La$_2$MnRh$_4$B$_4$ in C2/m, #12 by PBEsol+DMFT → largest lasting moment of a d shell in the paramagnet 1.977 μB, largest instantaneous moment of a d shell 2.569 μB
Sn$_3$Ge$_3$Se$_4$Te$_2$ in Cm, #8 by PET-OMat-S (machine-learned potential) → volume 28 Å³/atom
VW2CN2 in P3m1, neutral O interstitial, 24-atom cell, from the pure elements by r2SCAN → formation energy 4.5 eV
(0 0 1)-oriented LiPoO$_2$Br surface in P2$_1$/m, #11, slab thickness = 14.3 Å by HSE06 → calculated smallest direct gap 2.964 eV
(0 0 1)-oriented Y$_2$GaTe surface in Cmcm, #63, slab thickness = 10.3 Å by PBEsol → density of states within about 0.2 eV of the Fermi level 0.710 states/eV per atom
V$_9$Te$_2$Se$_6$ in P1, #1 by PBEsol → mean distance from Te to its 5 nearest neighbours 2.660 Å
Al5P2Sb3 in Imm2 by r2SCAN → hole mass (harmonic mean over directions) 0.296 m_e
NbW$_6$Al in C2/m, #12 by HSE06 → volume 16 Å³/atom
chalcopyrite copper aluminum ditelluride by HISS → calculated widest gap near the Fermi level 2.658 eV, calculated gap between filled and empty levels 2.658 eV; vs observed: band gap = 2.06 eV
MnBiSe$_2$Br in Pnma, #62 by HSEsol (remark: not the ground state) → net magnetic moment 1.0 μB/atom
Ag$_3$TaSe$_2$Te$_2$ in Cmm2, #35, Br substituting for Te (Br$_{Te}$), 1 out of 8 by HSE06 → calculated widest gap near the Fermi level 1.035 eV, calculated gap between filled and empty levels 1.029 eV, net spin moment of the cell 1 μB, largest spin moment on one atom 0.531 μB
Mg$_3$Zn$_4$O$_7$ in C2, #5, F substituting for O (F$_{O}$) (site 3 of 4), 1 out of 14 by PBEsol → substitution energy 0.3 eV